{"formula": "ordered In0.5Al0.5P0.5As0.5", "sg": "P1", "case": "V_P⁰ (next to 3 Al and 1 In), periodic cell with 32 atoms", "xc": "DFT-PBEsol", "remark": "doubtful: the moment doesn't fit the electron count, so bands are partly filled on this k-mesh", "theoretical widest DOS gap near the Fermi level E_F [eV]": 0.378, "theoretical HOMO-LUMO gap [eV]": 0.000}
{"formula": "celestite (SrSO4)", "case": "Se_S, 12.5% Se-doped", "xc": "r²SCAN+rVV10", "theoretical widest DOS gap near the Fermi level E_F [eV]": 5.692, "theoretical HOMO-LUMO gap [eV]": 5.692}
{"formula": "ordered PbS0.875Se0.125", "sg": "Cmmm", "case": "Sn_Pb (site 4 of 4), 12.5% Sn-doped", "xc": "DD-RSH-CAM", "theoretical widest DOS gap near the Fermi level E_F [eV]": 0.351, "theoretical HOMO-LUMO gap [eV]": 0.351}
{"formula": "ScVP2O8", "sg": "C2/m", "case": "neutral O vacancy (site 2 of 3), 36-atom cell", "xc": "r²SCAN+D3(BJ)", "theoretical widest DOS gap near the Fermi level E_F [eV]": 0.972, "theoretical HOMO-LUMO gap [eV]": 0.972}
{"formula": "Cu2CaO4", "sg": "Pmna", "case": "S_O (site 1 of 2), 6.25% S-doped", "xc": "DD-PBE0", "theoretical widest DOS gap near the Fermi level E_F [eV]": 2.239, "theoretical HOMO-LUMO gap [eV]": 2.239}
{"formula": "M-TaYO4", "sg": "C2/c", "case": "Li_Ta, 1 of 8 replaced", "xc": "DFT-HSE06", "remark": "doubtful: a hybrid seldom loses a moment, so this one has probably kept a false state from its start", "theoretical widest DOS gap near the Fermi level E_F [eV]": 2.813, "theoretical HOMO-LUMO gap [eV]": 2.675, "total magnetic moment per cell [Bohr magnetons]": 0.000, "largest local magnetic moment (spin contribution) [Bohr magnetons]": 0.801, "observed": "undoped TaYO4 (C2/c): band gap = 5.0 eV (transmittance)"}
{"formula": "MnRb4Br6", "sg": "R-3c", "case": "V_Rb⁰ (8-fold site), periodic cell with 44 atoms", "xc": "DFT-r2SCAN", "theoretical widest DOS gap near the Fermi level E_F [eV]": 3.051, "theoretical HOMO-LUMO gap [eV]": 0.000}
{"formula": "ordered CuIn0.5Ga0.5S2", "sg": "I-42m", "case": "Pb_Cu, 1 of 8 replaced", "xc": "DFT-HSE06", "theoretical widest DOS gap near the Fermi level E_F [eV]": 1.066, "theoretical HOMO-LUMO gap [eV]": 0.000}
{"formula": "PtFeZr2Sb2", "sg": "I-42d", "case": "Fe_i⁰, periodic cell with 24 atoms", "xc": "DFT (LDA)", "theoretical widest DOS gap near the Fermi level E_F [eV]": 0.348, "theoretical HOMO-LUMO gap [eV]": 0.348}
{"formula": "ordered Mg0.25Hg0.25Zn0.5Te", "sg": "I-4", "xc": "SOGGA11", "theoretical widest DOS gap near the Fermi level E_F [eV]": 1.513, "theoretical HOMO-LUMO gap [eV]": 1.513}
{"formula": "ordered Sn0.25Ge0.5Si0.25Se2", "sg": "P2", "xc": "PBE0", "theoretical widest DOS gap near the Fermi level E_F [eV]": 3.336, "theoretical HOMO-LUMO gap [eV]": 3.336}
{"formula": "HgZnSe2", "sg": "I-42d", "case": "In substituting for Zn, 1 in 8", "xc": "DFT-HSE06", "theoretical widest DOS gap near the Fermi level E_F [eV]": 0.755, "theoretical HOMO-LUMO gap [eV]": 0.000}
{"formula": "CN", "sg": "Pnnm", "case": "Zn_C, 1 of 16 replaced", "xc": "DFT-PBEsol", "remark": "doubtful", "theoretical widest DOS gap near the Fermi level E_F [eV]": 1.773}
{"formula": "Pb2CdS3", "sg": "Immm", "xc": "DFT-r2SCAN", "theoretical widest DOS gap near the Fermi level E_F [eV]": 0.895, "theoretical HOMO-LUMO gap [eV]": 0.895}
{"formula": "Ta2O5", "sg": "Cmmm", "case": "As_Ta, 1 of 12 replaced", "xc": "DFT-HSE06", "theoretical widest DOS gap near the Fermi level E_F [eV]": 3.749, "theoretical HOMO-LUMO gap [eV]": 3.749, "observed": "undoped Ta2O5 (phase not stated): band gap = 4.2 eV (300 K)"}
{"formula": "HfPbO3", "sg": "P2_1/m", "xc": "HISS", "theoretical widest DOS gap near the Fermi level E_F [eV]": 3.725, "theoretical HOMO-LUMO gap [eV]": 3.725, "observed": "HfPbO3 (perovskite, Pbam): band gap = 3.4 eV (optical measurement)"}
{"formula": "GaCuCl2I2", "sg": "P1", "case": "Te_Cl (site 1 of 2), 1 of 12 replaced", "xc": "DFT-HSE06", "theoretical widest DOS gap near the Fermi level E_F [eV]": 1.842, "theoretical HOMO-LUMO gap [eV]": 1.488, "total magnetic moment per cell [Bohr magnetons]": 1, "largest local magnetic moment (spin contribution) [Bohr magnetons]": 0.377}
{"formula": "Zn2BeMgO4", "sg": "I-42m", "case": "V_Zn⁰, periodic cell with 40 atoms", "xc": "DD-r²SCANH", "theoretical widest DOS gap near the Fermi level E_F [eV]": 2.862, "theoretical HOMO-LUMO gap [eV]": 0.000, "total magnetic moment per cell [Bohr magnetons]": 2, "largest local magnetic moment (spin contribution) [Bohr magnetons]": 0.381}
{"formula": "hexagonal GaYO3", "sg": "P6_3cm", "case": "Cd_Ga, 1 of 6 replaced", "xc": "DSH", "theoretical widest DOS gap near the Fermi level E_F [eV]": 3.561, "theoretical HOMO-LUMO gap [eV]": 2.211, "total magnetic moment per cell [Bohr magnetons]": 1, "largest local magnetic moment (spin contribution) [Bohr magnetons]": 0.282}
{"formula": "Sr2SnO4", "sg": "P42/ncm", "case": "Re substituting for Sn, 1 in 4", "xc": "HSEsol", "remark": "doubtful", "theoretical widest DOS gap near the Fermi level E_F [eV]": 2.290, "observed": "undoped Sr2SnO4 (Cmce): optical gap = 4.6 eV (roughly, at an unstated temperature, by optical absorption)"}
{"formula": "CuYSrSeTe2", "sg": "Cmcm", "case": "Br_Te, 1 of 12 replaced", "xc": "DFT-HSE06", "theoretical widest DOS gap near the Fermi level E_F [eV]": 1.343, "theoretical HOMO-LUMO gap [eV]": 0.000}
{"formula": "scheelite WSrO4", "sg": "I4_1/a", "case": "Hf_W, 25% Hf-doped", "xc": "DFT-HSE06", "remark": "doubtful: the cells may differ in a second way, such as a distortion that only some of them made, so their differences needn't come from the stated change", "theoretical widest DOS gap near the Fermi level E_F [eV]": 3.195, "theoretical HOMO-LUMO gap [eV]": 1.777, "largest local magnetic moment (spin contribution) [Bohr magnetons]": 0.816}
{"formula": "K2PtC6N6", "sg": "P-31m", "case": "As substituting for C, 1 in 18", "xc": "DFT-HSE06", "theoretical widest DOS gap near the Fermi level E_F [eV]": 2.309, "theoretical HOMO-LUMO gap [eV]": 2.309, "total magnetic moment per cell [Bohr magnetons]": 1, "largest local magnetic moment (spin contribution) [Bohr magnetons]": 0.546}
{"formula": "thortveitite-type In2Si2O7", "case": "Ge_O (site 3 of 3), 1 of 28 replaced", "xc": "HISS", "remark": "doubtful: the cell isn't fully relaxed", "theoretical widest DOS gap near the Fermi level E_F [eV]": 2.922, "theoretical HOMO-LUMO gap [eV]": 2.922}
{"formula": "ordered Mg0.25Cd0.25Zn0.5Te", "sg": "P3m1", "case": "Se_Te (next to 4 Zn), 1 of 16 replaced", "xc": "DD-RSH-CAM", "theoretical widest DOS gap near the Fermi level E_F [eV]": 2.169, "theoretical HOMO-LUMO gap [eV]": 2.169}
{"formula": "pyrite-type GeN2", "case": "Te_Ge, 1 of 8 replaced", "xc": "TASK", "theoretical widest DOS gap near the Fermi level E_F [eV]": 1.314, "theoretical HOMO-LUMO gap [eV]": 1.314}
{"formula": "AlGa5P3As3", "sg": "P3m1", "case": "Zn_Ga (site 1 of 5), 1 of 15 replaced", "xc": "DFT-PBEsol", "theoretical widest DOS gap near the Fermi level E_F [eV]": 0.674, "theoretical HOMO-LUMO gap [eV]": 0.000}
{"formula": "Zn2CaNa2O4", "sg": "C2/m", "case": "V_O⁰ (next to 1 Zn), periodic cell with 27 atoms", "xc": "DFT-HSE06", "theoretical widest DOS gap near the Fermi level E_F [eV]": 2.402, "theoretical HOMO-LUMO gap [eV]": 2.402}
{"formula": "ordered Mg0.75Zn0.25O", "sg": "C2/c", "case": "In_Zn, 1 of 4 replaced", "xc": "mBEEF", "theoretical widest DOS gap near the Fermi level E_F [eV]": 3.431, "theoretical HOMO-LUMO gap [eV]": 0.000}
{"formula": "Ba2NaO6I", "sg": "I4/mmm", "case": "S_O, 1 of 18 replaced", "xc": "DFT-HSE06", "theoretical widest DOS gap near the Fermi level E_F [eV]": 3.269, "theoretical HOMO-LUMO gap [eV]": 3.269}
{"formula": "ordered Cd0.375Hg0.125Zn0.5Te", "sg": "R3m", "xc": "DFT-HSE06", "theoretical widest DOS gap near the Fermi level E_F [eV]": 1.186, "theoretical HOMO-LUMO gap [eV]": 1.186}
{"formula": "TiAl2Br8", "sg": "C2/c", "xc": "HISS", "remark": "doubtful", "theoretical widest DOS gap near the Fermi level E_F [eV]": 4.066}